DFT results

rhombohedral AlGa4NP4 (R3m)
functional: HSE06
calculated band-gap energy: 0.92 eV

rhombohedral GaBAs2 (R3m)
functional: revTPSS
formation energy per atom: 0.04 eV per atom

cubic KAt (Fm-3m)
functional: PBEsol
atomic volume: 46.5 Å^3/atom

tetragonal TiRh4Al5 (P4/mmm)
functional: PBEsol
atomic volume: 13.7 Å^3/atom

trigonal SnMo3Se2Te6 (P3m1)
functional: HSE06
average DOS within approximately ±0.4 eV of the Fermi level: 0.170 states/eV per atom

monoclinic C9H3Cl2NO2S (C2/c), external pressure of 3 GPa
functional: PET-OMAD-S+D3(BJ) (machine-learned potential)
atomic volume: 10.8 Å^3/atom
expt.: C9H3Cl2NO2S (C2/c) at ambient pressure: volume 13.11 Å³/atom (120 K, diffraction)

monoclinic BaTi2AlO6 (Cm), uniaxially strained by +2% along [001], zero transverse strain
functional: r2SCAN
average nearest-neighbor distance ⟨d_NN⟩: 1.994 Å
shortest bond length from Ba to its first coordination sphere: 2.464 Å
distance from barium to the furthest atom in its first coordination sphere: 2.644 Å

rhombohedral Li2AgAsI6 (R-3), external pressure of 4 GPa
functional: r2SCAN
orientationally averaged effective hole mass (harmonic average): 0.498 m₀

La8As4Sb3P (I4/mmm)
functional: SOGGA
calculated band-gap energy: 0.00 eV

MgZnSe2 (I-42d)
functional: HSE06
calculated smallest direct gap: 2.991 eV

orthorhombic Fe14AlPb (Cmmm)
functional: HSE12
calculated band-gap energy: 0.00 eV

Li2Ba2SbBi (P-6m2), +3% shear strain between [0001] and [11-20]
functional: r2SCAN
orientationally averaged effective hole mass (harmonic average): 0.243 m₀
energy difference ΔE with respect to the unstrained lattice: 2.457 meV per atom
tangential stress: 0.784 GPa